DFT results

wurtzite-derived ZnSiN2, +4.5% shear strain between [001] and [100] by DFT (r2SCAN) → calculated E_g 3.85 eV
Mg2ScNi9 in R-3m, +2% biaxial strain in the (0001) plane, other dimensions held by PBEsol+DMFT → calculated E_g 0.00 eV
CaBi2HfO6 in P-6m2 by hybrid DFT (HSE06) → calculated E_g 1.70 eV
Mn4CoRh7Al4 in P-43m by PBEsol+DMFT → calculated E_g 0.00 eV
TiIr in P4/mmm, +3.6% shear strain between [001] and [100] by hybrid DFT (HSE06) → calculated E_g 0.00 eV; vs lab value: unstrained TiIr (phase not stated): band gap 0 eV (a metal, no gap)
Y3PbC in Pm-3m by hybrid DFT (HSE06) → calculated E_g 0.00 eV
Zn2Al2SiGeO8F2 in C2 by hybrid DFT (HSE06) → calculated E_g 5.19 eV
Ba2GaSe4 in P2_1/c by DFT-PBEsol → calculated E_g 0.99 eV; vs lab value: band gap 1.63 eV (UV/vis/NIR diffuse reflectance)
beta-PbO by DD-RSH-CAM → calculated E_g 3.23 eV; vs lab value: band gap 2.8 eV (massicot)
Li4SiGeS6 in P1 by DD-PBE0 → calculated E_g 4.27 eV
PdTiNi2Ge2 in P-6m2, on the lattice of PdCoNi2Ge2 by hybrid DFT (HSE06) → calculated E_g 0.00 eV
AlO in P41212, on the lattice of GaO by hybrid DFT (HSE06) → calculated E_g 4.17 eV
CaPbAg4Ge2S8 in P222 by revTPSS → calculated E_g 0.60 eV
orthorhombic Cu2CdGeS4, +1.6% uniaxial strain along [001] by hybrid DFT (HSE06) → calculated E_g 1.74 eV; vs lab value: unstrained Cu2CdGeS4 (wurtz-stannite, Pmn21): band gap 2.0 eV (300 K, average or recommended value)
MgIn2O4 in Cmce by DD-RSH-CAM → calculated E_g 3.06 eV
BaZrN2 in P4/nmm, +3% uniaxial strain along [001] by DFT-PBEsol → calculated E_g 1.01 eV; vs lab value: unstrained BaZrN2 (P4/nmm): band gap 1.97 eV (polycrystal, optical absorption edge)